Crystal  Space group  System  Method  Remark  Result  experiment
TaNbW2S8 (tantalum niobium tungsten sulfide)  P3m1  -  r2SCAN+rVV10  -  density of states within about 0.4 eV of the Fermi energy 0.335 states/eV per atom  -
Y-Ni-Al compound YNiAl3  Pnma  (010) facet, 8.0 Å film  DFT (LDA)  -  density of states within about 0.2 eV of the Fermi energy 0.588 states/eV per atom  -
Ta-Ni compound Ta2Ni5  C2/c  neutral vacant Ni site (11-fold site), 28-atom cell  DFT-PBEsol  -  density of states within about 0.4 eV of the Fermi energy 0.859 states/eV per atom  -
K4Rb8As3P  Imm2  -  DFT-HSE06  -  atomic volume 40.5 Å³ per atom  -
BeZnSe2 (beryllium zinc selenide)  Pmc21  neutral vacant Se site (site 2 of 2), 32-atom cell  GW (G0W0 from r2SCAN)  -  calculated largest energy gap near the Fermi level 3.213 eV; calculated energy separation between the highest filled and lowest empty states 3.213 eV  -
BaCa3Se4 (barium calcium selenide)  P4/mmm  (110) facet, 9.2 Å film  DFT-PBEsol  -  ionization potential (IP) 4.35 eV  -
CsHPtF6  C2  neutral vacant F site (site 3 of 3), 36-atom cell, from the pure elements  SevenNet-l3i5 (machine-learned potential)  -  defect formation enthalpy ΔHf 1.96 eV  -
YRuRhSn  F-43m  (110) surface, 9.2 Å film  DFT (LDA)  -  density of states within about 0.2 eV of the Fermi energy 0.621 states/eV per atom  -
Ca6SeTe5  C2/m  -  DFT-HSE06  -  formation energy from the elements -1.89 eV per atom  -
Ga5InN4As2  Cm  neutral vacant N site (site 2 of 4), 36-atom cell, from the pure elements  DFT-r2SCAN  -  defect formation enthalpy ΔHf 2.32 eV  -
Ba-Mg-Zn compound BaMg6Zn4  P-6m2  -  DFT-HSE06  -  density of states within about 0.4 eV of the Fermi energy 0.351 states/eV per atom  -
luberoite (Pt5Se4)  -  -  DFT-r2SCAN  -  atomic volume 18.8 Å³ per atom  volume 18.35 Å³/atom (diffraction)
ZrWMo2S8  P3m1  La substituting for Zr, 1 in 4  DFT-r2SCAN  -  density of states within about 0.4 eV of the Fermi energy 0.111 states/eV per atom  -
Ni-Cu-In compound NiCuIn4  P4/mmm  -  PET-OMat-S (machine-learned potential)  -  atomic volume 20.8 Å³ per atom  -
Zr-Ru-Rh compound Zr4RuRh  P4/mmm  (110) facet, 9.3 Å film  DFT-PBEsol  -  work function φ 3.93 eV  -
CuHfP2 (copper hafnium phosphide)  P4/nmm  (100) facet, 10.6 Å film  HSEsol  -  work function φ 4.80 eV  -
Heusler Co2MnSi  -  -  PBEsol+DMFT  -  maximum dynamically screened moment of a d shell in the paramagnetic state 3.303 μ_B; largest unscreened (instantaneous) d-shell local moment 3.502 μ_B  -
GaFrSSe  P-1  (100) facet, 5.5 Å film  DFT-HSE06  -  electron affinity 1.96 eV  -
YGe3 (yttrium germanide)  Cmcm  (110) facet, 7.8 Å film  HISS  doubtful: it includes the strain energy of another functional's geometry  surface energy per unit area 1.14 J/m^2  -
NaScS2 (sodium scandium sulfide)  R-3m  As substituting for S, 1 in 14  DFT (LDA)  doubtful: the moment doesn't fit the electron count, so bands are partly filled on this k-mesh  M_tot per cell 0.570 μ_B; largest atomic spin magnetic moment 0.320 μ_B  -
Ta5As2P3  P-6m2  S substituting for P (site 2 of 2), 1 in 9  r2SCAN+SOC  -  density of states within about 0.4 eV of the Fermi energy 0.176 states/eV per atom  -
Mn-Ni compound MnNi5  P-62m  -  MEAM (force field)  -  G_VRH 80.76 GPa; VRH Young's modulus 211.4 GPa; elastic constant C11 305.6 GPa; elastic constant C12 145.9 GPa; elastic constant C13 106.0 GPa; elastic constant C33 332.1 GPa  -
Ba-Au-Zn-In compound BaAu2ZnIn  I-4m2  (100) facet, 6.7 Å film  vdW-DF3-opt2  -  work function φ 3.62 eV  -
hexagonal K3Bi  P63/mmc  (0001) surface, 5.4 Å film  DFT-PBEsol  -  electron affinity 1.99 eV  -